Simulation summary

With GGA-PBE, we obtain for a TiMoN2(10-10) slab (P-3m1, trigonal) (7.4 Å film) a surface energy per unit area of 1.97 J m-2.

With GGA-PBEsol, we obtain for the (010) surface of RuNiGe2 (Pmc21) (18.5 Å film) (remark: doubtful) an average DOS within approximately ±0.2 eV of the Fermi level of 0.406 states/eV per atom.

With HSE06@PBE, we obtain for a SnGe2N4(010) slab (P21/m, monoclinic) (6.4 Å film) an EA of 5.10 eV.

Calculations on MnP-type IrSi (Pnma) with PET-MAD-S 1.6 (machine-learned potential) yield a volume of 14.4 Å3/atom. When IrSi (Pnma) is measured, the volume is 13.99 Å³/atom (diffraction).

Calculations on a thin (010)-oriented layer of Ca2AgSi (about 8 Å thick (on the ordered crystal's own axes), with Au for the outermost Ag) with GGA-PBE yield a workfunction of 2.90 eV.

With Stillinger-Weber (force field), we obtain for a Cd3Zn3TeS2Se3(10-10) slab (P31m, trigonal) (6.3 Å film) a surface energy per unit area of 0.87 J m-2.

With MACE-MPA-0 (machine-learned potential), we obtain for NbWMoS6 (Cm) (remark: doubtful: it includes the strain energy of another functional's geometry) a formation energy per atom of -0.86 eV per atom.

Calculations on NaYSeS (Cm, monoclinic) with GGA-PBEsol yield a formation energy per atom of -1.81 eV per atom.

With r2SCAN+rVV10, we obtain for a sheet of 1T-SnSe2 (P-3m1) (4 layers) an EA of 5.35 eV. Experiment gives SnSe2 (P-3m1) an electron affinity of 5.18 eV (n-type).

Calculations on a neutral missing Nb atom in Nb2C (P-3m1, trigonal) (under -1% of biaxial strain in the (0001) plane, 27-atom cell, Nb-rich) with r²SCAN yield a formation enthalpy of 4.94 eV.

With PET-OMat-S (machine-learned potential), we obtain for the (110) surface of WMoSi4 (Cmme) (7.8 Å film) a surface energy per unit area of 2.43 J m-2.

Calculations on a VNbC2(110) slab (P4/mmm, tetragonal) (8.7 Å film) with GGA-PBE yield a surface energy per unit area of 1.22 J m-2.